DFT results

1. Sc6Ga2BAl3N12 (#157): DFT-PBEsol density 3.865 g/cm³, mean distance to the nearest neighbour 1.894 Å, lattice constant a 5.650 Å, lattice constant c 10.40 Å, mean distance from Ga to its 4 nearest neighbours 2.049 Å, mean distance from B to its 4 nearest neighbours 1.672 Å
2. Zr3C2N (P6322), (10-10) surface, 4.9 Å film: DFT (LDA) density of states within about 0.2 eV of the Fermi level 0.577 states/eV per atom
3. Li16Nb2N8O (R-3), neutral Li vacancy (next to 5 Li, 3 N and 1 O), 27-atom cell: DFT-PBE mean outward shift of the defect site's first shell of neighbours -0.107 Å, largest shift of a host atom 0.411 Å
4. HfTaTe4 (P2/m), Bi substituting for Te (next to 2 Hf and 1 Ta), 1 in 16: r2SCAN+D3(BJ) substitution energy 1.42 eV
5. ReMoS4 (#6), free-standing 2D crystal, 1 layer: PBE+D3(BJ) work function 4.54 eV
6. HfSbCl (P3m1): DFT (LDA) (remark: doubtful: it includes the strain energy of another functional's geometry) formation energy -0.98 eV/atom
7. PtZrSe4 (#10), free-standing 2D crystal, 1 layer: PBE+D3(BJ) ionization potential 4.98 eV
8. rock-salt NaBr (Fm-3m): vdW-DF-cx volume 27.0 Å³/atom [observed: volume = 26.64 Å³/atom (diffraction)]
9. Au2Cu3Al5 (C2/m): SevenNet-0 (machine-learned potential) volume 15.5 Å³/atom
10. Al4NiCuCo2Ru4 (#12): DFT-PBE volume 12.8 Å³/atom
11. ordered LiTa0.5Nb0.5O3 (#146), Sn atom occupying a Ta lattice site, 1 in 4: DFT-r2SCAN net spin moment of the cell 1 μB, largest spin moment on one atom 0.199 μB
12. LuCuNI (P3m1), (11-20) surface, 5.6 Å film: HSEsol electron affinity 2.51 eV